{"compound": "tetragonal SiH2Se", "space_group": "I-4, #82", "method": "r2SCAN+D4", "cell volume per atom [Å³/atom]": 19}
{"compound": "hexagonal CuLiS", "space_group": "P63mc, #186", "method": "r2SCAN meta-GGA", "cell volume per atom [Å³/atom]": 14}
{"compound": "orthorhombic Co3BiO6", "space_group": "Cmcm, #63", "system": "non-spin-polarized", "method": "r2SCAN+rVV10", "cell volume per atom [Å³/atom]": 11}
{"compound": "orthorhombic HgPbF6", "space_group": "Amm2, #38", "method": "r2SCAN meta-GGA", "cell volume per atom [Å³/atom]": 12}
{"compound": "Ta4FeP", "space_group": "P4/nbm", "method": "r2SCAN meta-GGA", "cell volume per atom [Å³/atom]": 16}
{"compound": "tetragonal RbMoO5PCl", "space_group": "P4/nmm, #129", "method": "r2SCAN meta-GGA", "cell volume per atom [Å³/atom]": 18}
{"compound": "monoclinic Ti3O4", "space_group": "P21/m, #11", "method": "DFT (PBE)", "cell volume per atom [Å³/atom]": 9}
{"compound": "monoclinic VCuCsF6", "space_group": "C2/c, #15", "method": "r2SCAN+U", "cell volume per atom [Å³/atom]": 16}
{"compound": "WC-type ZrS", "expt.": "ZrS (P4/nmm): volume 19.88 Å³/atom (diffraction)", "method": "DFT (PBE)", "cell volume per atom [Å³/atom]": 18}
{"compound": "trigonal MnCoF6", "space_group": "P312, #149", "method": "r2SCAN+U", "cell volume per atom [Å³/atom]": 11}
{"compound": "alpha-BiB3O6", "space_group": "C2, #5", "expt.": "volume 11.13 Å³/atom (diffraction)", "method": "optB86b-vdW", "cell volume per atom [Å³/atom]": 11}
{"compound": "tetragonal In2Lu4O", "space_group": "I4/mmm, #139", "method": "r2SCAN meta-GGA", "cell volume per atom [Å³/atom]": 23}
{"compound": "cubic NiK2F6", "space_group": "Fm-3m, #225", "method": "DFT (PBE)", "cell volume per atom [Å³/atom]": 16}
{"compound": "tetragonal Os2PaSi2", "space_group": "I4/mmm, #139", "method": "r2SCAN meta-GGA", "cell volume per atom [Å³/atom]": 17}
{"compound": "SbICl2", "space_group": "Pnma", "method": "r2SCAN+rVV10", "cell volume per atom [Å³/atom]": 33}
{"compound": "cubic BiGd3", "space_group": "Pm-3m, #221", "method": "r2SCAN meta-GGA", "cell volume per atom [Å³/atom]": 30}
{"compound": "rhombohedral BaPb2C2O6F2", "space_group": "R-3m, #166", "expt.": "volume 14.03 Å³/atom (293 K, diffraction)", "method": "r2SCAN+rVV10", "cell volume per atom [Å³/atom]": 14}
{"compound": "Na3CuSeCl2", "space_group": "R-3m", "method": "r2SCAN+rVV10", "cell volume per atom [Å³/atom]": 21}
{"compound": "Sr2(CN2)Br2", "space_group": "C2/m", "method": "r2SCAN meta-GGA", "cell volume per atom [Å³/atom]": 23}
{"compound": "hexagonal CaLiAs", "space_group": "P-62m, #189", "method": "r2SCAN meta-GGA", "cell volume per atom [Å³/atom]": 21}
{"compound": "Ti2Ta3C4S", "space_group": "P-3m1", "method": "r2SCAN+rVV10", "cell volume per atom [Å³/atom]": 12}
{"compound": "monoclinic NiCs2O3", "space_group": "C2/m, #12", "method": "r2SCAN+U", "cell volume per atom [Å³/atom]": 22}
{"compound": "trigonal Ti2LiCl6", "space_group": "P-31m, #162", "method": "rev-vdW-DF2", "cell volume per atom [Å³/atom]": 21}
{"compound": "tetragonal Ni2Zr3S2", "space_group": "I4/mmm, #139", "method": "r2SCAN meta-GGA", "cell volume per atom [Å³/atom]": 17}
{"compound": "rhombohedral AlGaBi2O6", "space_group": "R3, #146", "method": "r2SCAN+rVV10", "cell volume per atom [Å³/atom]": 11}
{"compound": "orthorhombic Co2BO4", "space_group": "Imma, #74", "method": "r2SCAN+U", "cell volume per atom [Å³/atom]": 8}
{"compound": "monoclinic TcWNa2O6", "space_group": "P21/c, #14", "method": "r2SCAN+U", "cell volume per atom [Å³/atom]": 11}
{"compound": "MnGeO4", "space_group": "I41md", "method": "r2SCAN+U+rVV10", "cell volume per atom [Å³/atom]": 9}
{"compound": "spinel In2MgS4", "expt.": "volume 21.80 Å³/atom (diffraction)", "method": "r2SCAN meta-GGA", "cell volume per atom [Å³/atom]": 23}
{"compound": "orthorhombic CaO·H2O", "space_group": "Pnma, #62", "expt.": "CaH2O2 (P-3m1): volume 10.96 Å³/atom (diffraction)", "method": "DFT (PBE)", "cell volume per atom [Å³/atom]": 9}
{"compound": "Eu(OH)3", "space_group": "P63/m", "method": "r2SCAN+rVV10", "cell volume per atom [Å³/atom]": 9}
{"compound": "trigonal V4O3F2", "space_group": "P-3m1, #164", "method": "r2SCAN+U+rVV10", "cell volume per atom [Å³/atom]": 11}